Computed values

According to r2SCAN+U, NiV2O6 (space group C2/c) (remark: the magnetic order is undecided) has a total magnetic moment per atom of 0.22 μ_B/atom. According to r²SCAN, RuRh (space group P-6m2, No. 187) has a total magnetic moment per atom of 0.00 μ_B/atom. At the r2SCAN+D4 level, LiYBr (space group R-3m) shows a calculated E_gap of 0.00 eV. At the r2SCANh level, Ge2SiO6 (space group C2, No. 5) shows a formation energy from the elements of -2.19 eV/atom. According to r2SCAN+U+rVV10, MoCl2 (space group C2/m, No. 12) has a formation energy from the elements of -1.01 eV/atom. Experiment gives MoCl2 (Cmce) a formation enthalpy of -67.4 kcal/mol (298 K). At the PBEsol level, GeNb2O7 (space group C2/c, No. 15) shows a volume of 11.1 Å^3/atom. According to r2SCAN+U, MnTa2O6 (space group Pbcn) has a volume of 11.8 Å^3/atom. When it is measured, the volume is 11.71 Å³/atom (diffraction). According to r2SCAN+U, SrFe3O5 (space group Cmcm, No. 63) has a volume of 11.3 Å^3/atom. At the r2SCAN+rVV10 level, TlSbSe2 (space group P4/mmm) shows a theoretical density of 7.90 g/cm³, an energy above the lowest-energy combination of other phases of 284 meV/atom, a cohesive energy of 2.74 eV/atom and a total DOS at the Fermi energy of 0.30 per eV per atom. According to r²SCAN, Ca3Mn4Si4 (space group I4/mmm) has a formation energy from the elements of -0.51 eV/atom. According to HSE06, PbSc2O4 (space group Cmcm, No. 63) has a calculated smallest valence-to-conduction band separation at the same k-point of 3.67 eV. At the a Pourbaix diagram (r2SCAN, with tabulated energies of ions and oxides) level, Ba3V2O8 (space group R-3m, No. 166) (pH: 7) shows a ΔG_pbx (pH 7, 1.23 V) of 0.06 eV/atom, a mole fraction of constituent elements other than O and H leached or evolved as gas at 1.23 V, pH 7 of 100 % and a volume of O-bearing solid corrosion products normalized to the volume of material consumed (pH 7, 1.23 V) of 0.0. According to r2SCAN+U, KCuCrF6 (space group P4mm) has a volume of 13.9 Å^3/atom. Experimentally, KCuCrF6 (P21/c) has a volume of 13.50 Å³/atom (diffraction). According to PBE, Ce3HgN (space group Pm-3m) has a calculated E_gap of 0.00 eV. According to r2SCAN+U, NaLaV2O6 (space group P4mm, No. 99) has a calculated E_gap of 0.00 eV. At the HSE06+D3 level, RuO(SeO3) (space group C2/m) shows a maximum magnetic moment on an individual atom of 0.80 μ_B and a net magnetization of 0.00 T. According to PBE, Ba3Y2Sc2O9 (space group R-3, No. 148) has a formation energy from the elements of -3.21 eV/atom. According to r²SCAN, Mg2TaPt3 (space group P4/mmm, No. 123) has a formation energy from the elements of -0.82 eV/atom. According to r²SCAN, LiMn2GaN (space group P4/mmm) has a volume of 12.0 Å^3/atom. At the r²SCAN level, K2MgSi (space group Cmcm, No. 63) shows a formation energy from the elements of -0.02 eV/atom. At the r²SCAN level, Mn4Co2Si3 (space group Amm2, No. 38) shows a formation energy from the elements of -0.40 eV/atom. At the r2SCAN+rVV10 level, Ag2BiSbSe4 (space group R-3m, No. 166) shows a total magnetic moment per atom of 0.00 μ_B/atom. According to r²SCAN, YZnSi (space group I-4m2, No. 119) (no spin) has an incompressibility of 93 GPa. According to r2SCAN+rVV10, K3MnCl5 (space group P63/mcm) has a formation energy from the elements of -2.05 eV/atom.